Ca3Co2O6 (R-3c): theory against experiment

Lattice constant a. Calculations give 9.055 Å with hybrid DFT (HSE06), 9.116 Å with PBE+U and 9.029 Å with DFT (r2SCAN). Experiment gives 9.079 Å (K4CdCl6 type), 9.085 Å (powder) and 9.078 Å (powder, 300 K, X-ray diffraction).

Net moment. Calculations give 0.363 μB/atom with DFT (PBEsol), 0 μB/atom with PBE+U, 0 μB/atom with DFT (r2SCAN), 0.364 μB/atom with hybrid DFT (HSE06) and 0.339 μB/atom with v2-sregTM. In the lab it is 0.4364 μB (saturation moment per atom, Ca3Co2O6-type chain structure, magnetization) and 0.4182 μB (saturation moment per atom, single crystal, 10 K, SQUID magnetometry).

Bulk modulus. Calculations give 146 GPa with DFT (r2SCAN). Measurements give 154 GPa (powder, 295 K, synchrotron XRD in a diamond anvil cell to 32 GPa).